Computed values

Within DFT (r2SCAN), NbCuGa [Amm2, #38] is found to have a magnetic moment per atom of 0.0 μ_B/atom.
NaPt3O6 [Cmmm, #65] was studied in DFT (r2SCAN) (remark: the magnetic order is undecided), where its magnetic moment per atom equals 0.1 μ_B/atom.
As measured, CoSn(BO3)2 (R-3) has a saturation moment per atom of 0.213 μB (powder, in a saturating field, 1.8 K, saturation magnetization in fields up to 14 T). Within r2SCAN+U, CoSn(BO3)2 [R-3, #148] (remark: the magnetic order is undecided) is found to have a magnetic moment per atom of 0.3 μ_B/atom.
Within DFT (r2SCAN), ZrRh3B [Pm-3m, #221] is found to have a magnetic moment per atom of 0.0 μ_B/atom.
ZrTiCo4 [F-43m, #216] was studied in DFT (r2SCAN), where its magnetic moment per atom equals 0.7 μ_B/atom.
Within DFT (r2SCAN), AcPd2Al5 [Immm] is found to have a magnetic moment per atom of 0.0 μ_B/atom.
Within DFT (r2SCAN), V4Fe5Zn [P4/mmm, #123] is found to have a magnetic moment per atom of 0.0 μ_B/atom.
Within r2SCAN+rVV10, D022 TaNi3 is found to have a magnetic moment per atom of 0.0 μ_B/atom.
Ag2ZnSnTeSe3 [Cm, #8] was studied in r2SCAN+rVV10, where its magnetic moment per atom equals 0.0 μ_B/atom.
Within r2SCANh, Mg11Zn24SnO36 [Fmm2] is found to have a magnetic moment per atom of 0.0 μ_B/atom.
Within r2SCAN+rVV10, NaMo3Se3 [P63/m, #176] is found to have a magnetic moment per atom of 0.0 μ_B/atom.
Ag8Cu8Zn8Sn7IrSe32 [C2, #5] was studied in r2SCAN+rVV10, where its magnetic moment per atom equals 0.0 μ_B/atom.
Within DFT (r2SCAN), BaPdBi [Pnma, #62] is found to have a magnetic moment per atom of 0.0 μ_B/atom.
In7GaAs8S32 [I-4] was studied in HSEsol, where its magnetic moment per atom equals 0.0 μ_B/atom.
Within r2SCAN+rVV10, Bi2Sn2Se5 [P-3m1, #164] is found to have a magnetic moment per atom of 0.0 μ_B/atom.
Yb2O3 [Ia-3] was studied in DFT (r2SCAN) (remark: the magnetic order is undecided), where its magnetic moment per atom equals 0.2 μ_B/atom.
Bi2Mg4O9 [P-3c1, #165] was studied in DFT (r2SCAN), where its magnetic moment per atom equals 0.0 μ_B/atom.
Within DFT (r2SCAN), SrPr2O4 [Pnma, #62] (remark: 4f moments left out) is found to have a magnetic moment per atom of 0.0 μ_B/atom.
Zn2SbI [I-42d] was studied in r2SCAN+rVV10, where its magnetic moment per atom equals 0.0 μ_B/atom.
rutile-type zirconium(IV) oxide [P42/mnm, #136] was studied in r2SCAN+rVV10, where its magnetic moment per atom equals 0.0 μ_B/atom.
Within optB86b-vdW, ScSF [Pmmn, #59] is found to have a magnetic moment per atom of 0.0 μ_B/atom.
Ca3La2Ag3TiF18 [P1, #1] was studied in DFT (r2SCAN) (remark: the magnetic order is undecided), where its magnetic moment per atom equals 0.0 μ_B/atom.
MgCd15Se16 [Im-3m] was studied in B3LYP, where its magnetic moment per atom equals 0.0 μ_B/atom.
Within DFT (r2SCAN), Ba8AuTa7O16N8 [P4mm] is found to have a magnetic moment per atom of 0.0 μ_B/atom.
SrZnSb2 [Pnma] was studied in DFT (r2SCAN), where its magnetic moment per atom equals 0.0 μ_B/atom.
AlGe26Te27 [Fm-3m, #225] was studied in HSEsol, where its magnetic moment per atom equals 0.0 μ_B/atom.
Within hybrid DFT (HSE06), Pb2Nb2O7 [Cmc21, #36] is found to have a magnetic moment per atom of 0.0 μ_B/atom.
ScZr5N6 [C2/m] was studied in DFT (r2SCAN), where its magnetic moment per atom equals 0.0 μ_B/atom.
Within DFT (r2SCAN), Na2BeSiO4 [Pca21] is found to have a magnetic moment per atom of 0.0 μ_B/atom.
Within DFT (r2SCAN), La7Ir5 [C2/m, #12] is found to have a magnetic moment per atom of 0.0 μ_B/atom.
Within DFT (r2SCAN), BiPuO4 [I41/amd, #141] is found to have a magnetic moment per atom of 0.5 μ_B/atom.
Mg2FeNb2O8 [C2/c] was studied in DFT (r2SCAN) (remark: the magnetic order is undecided), where its magnetic moment per atom equals 0.3 μ_B/atom.